Computed values

formula & symmetry & system & functional & result & experiment \\
\hline
B2 cesium iodide & - & -2.4% isotropic strain within the (110) plane & GW (G0W0@LDA) & calculated smallest direct gap 5.589 eV & unstrained CsI (Pm-3m): band gap = 6.14 eV (9 K, three-photon spectroscopy) \\
CdCuO2 & P-4m2 & - & LDA & elastic constant C13 90.80 GPa; elastic constant C33 137.5 GPa; elastic constant C44 19.36 GPa; Poisson's ratio (Hill average) 0.391; longitudinal speed of sound in a polycrystal 5.104 km/s; transverse speed of sound in a polycrystal 2.158 km/s & - \\